Calculated properties

| Crystal | Symmetry | System | Functional | Remark | Result | measured |
|---|---|---|---|---|---|---|
| TaMoCo4 | C2/m | - | r²SCAN | - | a 8.225 Å; length of lattice vector b 4.749 Å; c-axis length 8.228 Å | - |
| tetragonal Nb5Cr4Al | P4/mmm | - | HISS | - | average DOS within approximately ±0.2 eV of the Fermi level 0.569 states/eV per atom | - |
| monoclinic InGa6P2As5 | Cm | - | mBEEF | - | calculated width of the largest electronic gap close to EF 1.054 eV; calculated HOMO-LUMO energy gap ΔEHL 1.054 eV | - |
| rhombohedral Sr3ScCrO6 | R-3c | - | rigid-ion Morse (force field) | not the ground state | Voigt–Reuss–Hill shear modulus 54.38 GPa; Young's modulus (Voigt–Reuss–Hill average) 138.0 GPa; elastic tensor component C11 164.4 GPa; elastic tensor component C12 65.23 GPa; elastic tensor component C13 44.91 GPa; elastic tensor component C33 268.4 GPa | - |
| monoclinic Na3Mn2SbO6 | C2/m | neutral Mn vacancy, simulation box of 48 atoms | r2SCAN+rVV10 | - | M_tot per cell 3 μB; max. atomic spin moment ms 4.370 μB | - |
| rhombohedral Nb4Rh | R-3m | - | r²SCAN | - | a 4.606 Å; c-axis length 13.92 Å; calculated density 9.245 g/cc; mean nearest-neighbour (NN) spacing 2.768 Å; smallest interatomic separation 2.756 Å | - |
| tetragonal BaAu2AlSn | P4/nmm | neutral Sn-on-Au antisite defect (4-fold site), simulation box of 30 atoms | HSE06 | - | average DOS within approximately ±0.4 eV of the Fermi level 0.365 states/eV per atom | - |
| BeO | F-43m | (110) surface, 13.4 Å film | HSE06 | - | mean nearest-neighbour (NN) spacing 1.607 Å; geometric slab thickness excluding atomic radii 12.01 Å; smallest interatomic separation 1.523 Å | - |
| orthorhombic Y5Rh2Pt | Fmmm | - | r²SCAN | - | a 10.46 Å; length of lattice vector b 10.46 Å; c-axis length 13.90 Å | - |
| rhombohedral Mg2AgO6I | R3 | - | HSE06 | doubtful | calculated width of the largest electronic gap close to EF 2.416 eV | - |
| Pt4PdAu | P4/mmm | (110) surface, 7.9 Å film | r²SCAN | - | mean nearest-neighbour (NN) spacing 2.743 Å; geometric slab thickness excluding atomic radii 6.269 Å; smallest interatomic separation 2.693 Å | - |
| orthorhombic RhCuAg7 | Imm2 | - | MACE-MPA-0 (machine-learned potential) | - | formation energy per atom 0.10 eV/atom | - |
| tetragonal Pt2CuZn | P4/mmm | Pd dopant on a Cu site, 1 out of 8 | r²SCAN | - | a 3.949 Å; c-axis length 3.574 Å; average distance from the dopant site to its 12 nearest neighbors 2.734 Å; volumetric strain based on volume per atom 0.975 % | - |
| tetragonal ordered Ba0.5Sr0.5Zn | P4/mmm | neutral interstitial O, simulation box of 32 atoms | PBEsol | - | average DOS within approximately ±0.4 eV of the Fermi level 0.722 states/eV per atom | - |
| Y8IrZn2 | C2/m | (110) surface, 14.5 Å film | HSE06 | doubtful: it includes the strain energy of another functional's geometry | surface energy γ 1.03 J/m2 | - |
| CrBr2 | P42/mnm | (001) surface, 5.6 Å film | PBEsol | - | max. atomic spin moment ms 3.687 μB | - |
| rhombohedral HfNb3WC5 | R3m | Ti dopant on a Hf site, 1 out of 4 | r2SCAN+D3(BJ)-ATM+SOC | doubtful: the cells may differ in a second way, such as a distortion that only some of them made, so their differences needn't come from the stated change | average DOS within approximately ±0.4 eV of the Fermi level 0.323 states/eV per atom | - |
| Mg2SiO4 | Cmc21 | Co substituting for Mg (6-fold site), 5% Co | SOGGA11 | doubtful | calculated width of the largest electronic gap close to EF 1.485 eV | undoped Mg2SiO4 (Pnma): optical gap = 8.4 eV (optical absorption and reflectivity) |
| tetragonal Ga2GeBi | I-42d | - | HSE06 | doubtful: it includes the strain energy of another functional's geometry | formation energy per atom 0.08 eV/atom | - |
| ZrAgAl | P-6m2 | - | r²SCAN | - | V/N 18.6 Å3/atom | - |
| orthorhombic BaP2O4H4 | Ccce | - | LDA | - | calculated width of the largest electronic gap close to EF 4.673 eV; calculated HOMO-LUMO energy gap ΔEHL 4.673 eV | - |
| Pt8In2P | P4/mmm | neutral In interstitial, 33-atom cell | PBEsol | - | average DOS within approximately ±0.4 eV of the Fermi level 0.338 states/eV per atom | - |
| monoclinic lithium cuprate | C2/m | N dopant on an O site, 1 out of 12 | HSE06 | doubtful | calculated width of the largest electronic gap close to EF 1.014 eV | - |
| FeCo2Al3 | P4/mmm | (110) surface, 4.0 Å film | r²SCAN | - | average DOS within approximately ±0.2 eV of the Fermi level 0.556 states/eV per atom; spin polarization P close to the Fermi level -26.29 %; max. atomic spin moment ms 2.677 μB | - |